DFT results

crystal & space group & system & functional & V/N [Å³/atom] & expt. \\
\hline
cubic perovskite lead(II) titanate & - & - & PBEsol & 12.0 & PbTiO3 (P4mm): volume 12.66 Å³/atom (90 K, diffraction) \\
HgZn3S2Te2 & R3m, No. 160 & - & LDA & 24.3 & - \\
Ge4SSeTe2 & R3m & -1.5% biaxial strain in the (0001) plane & HSE12s & 24.5 & - \\
V (vanadium metal) & Im-3m, No. 229 & uniaxial strain ∥ [111]: +0.75% & PET-OMAD-S (machine-learned potential) & 12.9 & unstrained V (Im-3m): volume 13.78 Å³/atom (diffraction) \\
LaPtSn2Si & I4mm, No. 107 & - & HSE06 & 22.8 & - \\
Pb2SnSTe2 & P-3m1, No. 164 & - & PET-OMat-S (machine-learned potential) & 31.7 & - \\
anatase titanium(IV) oxide & - & - & LDA & 11.0 & volume 11.37 Å³/atom (298 K, diffraction) \\
VAu4 & I4/mmm, No. 139 & under biaxial strain of +1.5% in the (001) plane & HSE06 & 16.7 & - \\
SrAl2SiSn & P3m1, No. 156 & - & PBEsol & 24.7 & - \\
ZnSc2Hf & P4/mmm, No. 123 & - & PET-MAD-S 1.6 (machine-learned potential) & 21.0 & - \\
TaNbMo2C2 & P3m1, No. 156 & - & MACE-MPA-0 (machine-learned potential) & 13.0 & - \\
HfZrLi2 & P4mm & - & PBEsol & 20.9 & - \\
BaAgSb & I41md & - & PET-MAD-S 1.6 (machine-learned potential) & 32.0 & BaAgSb (P63/mmc): volume 30.99 Å³/atom (diffraction) \\
Nb3VP4 & P3m1, No. 156 & - & WC & 15.4 & - \\
Rb2ZnBr4 (rubidium zinc bromide) & I4/mmm, No. 139 & - & HSE06 & 34.4 & Rb2ZnBr4 (Pna21): volume 35.64 Å³/atom (diffraction) \\
Sr4As2HBr & R-3m, No. 166 & - & PBEsol & 29.0 & - \\
MgLaNO & P4/mmm, No. 123 & - & HSE06 & 15.2 & - \\
Hf2GaC & P63/mmc, No. 194 & - & r2SCAN-L & 16.2 & - \\
CaLa3Pd2Zn4 & C2, No. 5 & - & r2SCAN & 22.7 & - \\
Hf4GaSnN2 & P-6m2, No. 187 & - & r2SCAN & 16.0 & - \\
NiAu4Ag & P4/mmm, No. 123 & - & MACE-MPA-0 (machine-learned potential) & 16.8 & - \\
YCuS2 & P-421m & - & PET-OMAD-S (machine-learned potential) & 19.8 & YCuS2 (Pnma): volume 21.06 Å³/atom (diffraction) \\
Sc2AsTe & C2/m & - & PBEsol & 22.1 & - \\
Hg4Zn4Se3S5 & P1, No. 1 & - & MACE-MPA-0 (machine-learned potential) & 24.7 & - \\
CsLiGa2S4 & I-4 & - & PBEsol & 24.6 & - \\
MgZn3S4 & P-43m & - & HISS+SOC & 20.3 & - \\
Sc6Sn2N & P-3m1 & - & BLYP & 21.0 & - \\
CsWBr6 (cesium hexabromotungstate(V)) & R-3m, No. 166 & under biaxial strain of +3% in the (0001) plane & SevenNet-l3i5 (machine-learned potential) & 40.3 & - \\
Ni2In-type MnCoGe & - & under biaxial strain of +2.4% in the (10-10) plane & PET-OMat-S (machine-learned potential) & 12.7 & - \\
Cs2KZrOH5 & I4mm, No. 107 & uniaxial strain ∥ [100]: -0.5% & MACE-MPA-0 (machine-learned potential) & 21.1 & - \\
Sr7CaAs4 & C2/m, No. 12 & - & SCAN+rVV10 & 31.8 & - \\
Y2B & R-3m, No. 166 & - & r2SCAN & 26.7 & - \\